{"compound": "Cd2ZnS3", "space_group": "Cm", "system": "Se substituting for S (site 5 of 6), 1 in 18", "method": "HSE06", "calculated largest gap near EF [eV]": 2.351, "calculated energy gap between occupied and unoccupied states [eV]": 2.351}
{"compound": "sodium thiocarbonate (Na2CS3)", "space_group": "C2/c", "system": "neutral S(C) defect, supercell size: 36 atoms", "method": "HSE06", "calculated largest gap near EF [eV]": 2.389, "calculated energy gap between occupied and unoccupied states [eV]": 2.389}
{"compound": "orthorhombic perovskite zinc metagermanate", "system": "Si(Ge) defect, 1/8 substitution", "method": "HSE06", "calculated largest gap near EF [eV]": 4.124, "calculated energy gap between occupied and unoccupied states [eV]": 4.124}
{"compound": "YSc2In3N6", "space_group": "Pmm2", "system": "As substituting for N (site 3 of 6), 1 in 12", "method": "HSE06", "calculated largest gap near EF [eV]": 1.146, "calculated energy gap between occupied and unoccupied states [eV]": 1.146}
{"compound": "LaOH", "space_group": "R-3m", "system": "N(O) defect, 1/8 substitution", "method": "HSE06", "calculated largest gap near EF [eV]": 2.109, "calculated energy gap between occupied and unoccupied states [eV]": 1.493, "net spin magnetic moment per cell [μB]": 1, "maximum site-projected spin moment [μB]": 0.746}
{"compound": "KNaRu2O6", "space_group": "C2/c", "system": "Li(Na) defect, 25% Li substitution", "method": "HISS", "remark": "not the ground state", "calculated largest gap near EF [eV]": 3.296, "calculated energy gap between occupied and unoccupied states [eV]": 3.296, "net spin magnetic moment per cell [μB]": 8, "maximum site-projected spin moment [μB]": 0.502}
{"compound": "spinel LiAl5O8", "system": "neutral Vac(O) defect (next to 3 Al and 1 Li), supercell size: 56 atoms", "method": "HSE06", "calculated largest gap near EF [eV]": 4.917, "calculated energy gap between occupied and unoccupied states [eV]": 4.917}
{"compound": "CuAlSeTe", "space_group": "Cc", "method": "HSE06", "calculated largest gap near EF [eV]": 2.168, "calculated energy gap between occupied and unoccupied states [eV]": 2.168}
{"compound": "Zn8SSe7", "space_group": "P3m1", "method": "r²SCANh", "calculated largest gap near EF [eV]": 2.549, "calculated energy gap between occupied and unoccupied states [eV]": 2.549}
{"compound": "Na4MgSi2Se6", "space_group": "C2", "method": "HLE16", "calculated largest gap near EF [eV]": 3.353, "calculated energy gap between occupied and unoccupied states [eV]": 3.353, "observed": "band gap 2.85 eV (monoclinic)"}
{"compound": "LiZnCl3", "system": "sheet", "method": "r2SCAN", "calculated largest gap near EF [eV]": 5.430, "calculated energy gap between occupied and unoccupied states [eV]": 5.430}
{"compound": "In2GaAl4P7", "space_group": "Cm", "system": "Ge(Al) defect (site 4 of 4), 1/8 substitution", "method": "WC", "calculated largest gap near EF [eV]": 1.098, "calculated energy gap between occupied and unoccupied states [eV]": 0.000}
{"compound": "Mg2HgZn2Te5", "space_group": "Imm2", "system": "neutral Vac(Te) defect (next to 2 Hg and 2 Zn), supercell size: 30 atoms", "method": "DD-r²SCANH", "calculated largest gap near EF [eV]": 2.521, "calculated energy gap between occupied and unoccupied states [eV]": 2.521}
{"compound": "CaLaAsSe", "space_group": "R3m", "method": "HSE06", "calculated largest gap near EF [eV]": 1.329, "calculated energy gap between occupied and unoccupied states [eV]": 1.329}
{"compound": "RbHgBiBr6", "space_group": "P312", "system": "neutral Ar(i) defect, supercell size: 27 atoms", "method": "ωB97X", "calculated largest gap near EF [eV]": 8.000, "calculated energy gap between occupied and unoccupied states [eV]": 8.000}
{"compound": "Sr2HfSnO6", "space_group": "P21/c", "method": "HSE06", "calculated largest gap near EF [eV]": 5.961, "calculated energy gap between occupied and unoccupied states [eV]": 5.961}
{"compound": "zinc silicate (Zn2SiO4)", "space_group": "I-42d", "system": "Pt(Zn) defect, 1/8 substitution", "method": "HSE06", "calculated largest gap near EF [eV]": 2.543, "calculated energy gap between occupied and unoccupied states [eV]": 2.543, "net spin magnetic moment per cell [μB]": 2, "observed": "undoped Zn2SiO4 (willemite, R-3): band gap 5.4 eV"}
{"compound": "Cs2LiMnO4", "space_group": "Cmc2_1", "system": "N(O) defect (site 2 of 3), 1/16 substitution", "method": "HSE06", "calculated largest gap near EF [eV]": 2.220, "calculated energy gap between occupied and unoccupied states [eV]": 2.220, "net spin magnetic moment per cell [μB]": 7, "maximum site-projected spin moment [μB]": 1.633}
{"compound": "cubic barium tin oxide", "space_group": "Pm-3m", "method": "HSE06", "calculated largest gap near EF [eV]": 2.608, "calculated energy gap between occupied and unoccupied states [eV]": 2.608, "observed": "band gap 2.95 eV (cubic perovskite, single crystal, optical transmission)"}
{"compound": "BaSn2O3", "space_group": "C2", "system": "neutral Vac(Ba) defect (4-fold site), supercell size: 36 atoms", "method": "mBEEF", "calculated largest gap near EF [eV]": 1.664, "calculated energy gap between occupied and unoccupied states [eV]": 0.000}
{"compound": "Zr3Ge2SiN8", "space_group": "Imm2", "method": "HSE06", "calculated largest gap near EF [eV]": 2.213, "calculated energy gap between occupied and unoccupied states [eV]": 2.213}
{"compound": "Sn6GeO8", "space_group": "P6_3mc", "system": "neutral Vac(O) defect (site 3 of 4), supercell size: 30 atoms", "method": "PBEsol", "calculated largest gap near EF [eV]": 0.627, "calculated energy gap between occupied and unoccupied states [eV]": 0.627}
{"compound": "Cd6S4SeTe", "space_group": "R3", "method": "HSE06", "calculated largest gap near EF [eV]": 1.705, "calculated energy gap between occupied and unoccupied states [eV]": 1.705}
{"compound": "Ruddlesden–Popper Sr3Ti2O7", "space_group": "I4/mmm", "system": "Se(O) defect (site 1 of 3), 1/28 substitution", "method": "HISS", "calculated largest gap near EF [eV]": 3.169, "calculated energy gap between occupied and unoccupied states [eV]": 3.169, "observed": "undoped Sr3Ti2O7 (layered perovskite, I4/mmm): band gap 3.2 eV"}